Computed values

r²SCAN predicts that Pd4HgZn2Sn [P4/mmm] has a bulk modulus of 137 GPa.

r²SCAN gives AlMgO5P [C2/c, #15] a bulk modulus of 164 GPa.

r²SCAN predicts that La2Au2In [P4/mbm] has a bulk modulus of 73 GPa.

r²SCAN gives LaYAu2Si2 [P-6m2] a bulk modulus of 99 GPa.

r²SCAN predicts that EuAl3B [Pm-3m] has a bulk modulus of 65 GPa.

r²SCAN gives Co2Si2Ti [I4/mmm, #139] a bulk modulus of 196 GPa.

When FeSi (Pm-3m) is measured, the bulk modulus is 225 GPa (powder, experimental equation of state to 67 GPa). GGA-PBE predicts that FeSi (iron monosilicide) [Pm-3m, #221] has a bulk modulus of 238 GPa.

r²SCAN predicts that B4LiNb [C2/m, #12] has a bulk modulus of 195 GPa.

r2SCAN+rVV10 predicts that CuScSe3Sr [Cmcm, #63] has a bulk modulus of 60 GPa.

In experiments on ZrN (Fm-3m), the bulk modulus is 249 GPa (cubic rocksalt). GGA-PBE predicts that rock-salt ZrN [Fm-3m] has a bulk modulus of 251 GPa.

r2SCAN+rVV10 predicts that ClI2Rb [P2_13, #198] has a bulk modulus of 11 GPa.

r²SCAN predicts that CaO4Ta2 [Pnnm, #58] has a bulk modulus of 174 GPa.